Crystal, Symmetry, Case, Theory, Remark, Result, experiment
CaCdGe2N4 (0 1 0), #7, against: water, band alignment in G0W0 (on r2SCAN's bands), -, ionisation energy by G0W0 5.41 eV; electron affinity by G0W0 2.56 eV; margin for making hydrogen at pH 7 by G0W0 1.46 eV; margin for making oxygen at pH 7 by G0W0 0.15 eV; limiting margin for splitting neutral water by G0W0 at the most stable face 0.15 eV, -
Nb6Tc7Al (10-11), #148, -, r²SCAN, -, surface energy 3.05 J/m², -
Cu3Al2, #63, -, r²SCAN, -, volume 12.5 Å³ per atom, -
Li3VO4, Pmn21, -, r²SCAN, -, volume 10.5 Å³ per atom, volume = 10.65 Å³/atom (diffraction)
CuAu (2 1 3), #141, -, r²SCAN, -, work function 4.78 eV, -
V3Rh2B4 (0 1 0), #71, -, r²SCAN, -, surface energy 2.25 J/m², -
AgCdVO4 (1 1 0), #62, -, r²SCAN, -, ionization potential 6.75 eV, -
Si27As4, #217, -, r²SCAN, -, formation energy -0.01 eV per atom, -
BaDyCuTe3, #63, H interstitial defect, "r2SCAN+rVV10, against HSE06's band edges", 4f levels left out, "defect's donor level, below the conduction-band bottom 0.55 eV; defect's acceptor level, above the valence-band top 0.62 eV; defect's deepest level, from the nearer band edge 0.55 eV", -
LiCa7Mg16F48, #1, -, r2SCAN0, -, density 2.88 g/cm³; energy above competing phases 60 meV/atom, -
YSc3Rh4Te4, #215, -, HSE, -, theoretical least direct gap 1.04 eV; theoretical band gap with spin-orbit coupling 0.95 eV, -
MgBeF4, #230, -, r²SCAN, -, bulk modulus 85 GPa, -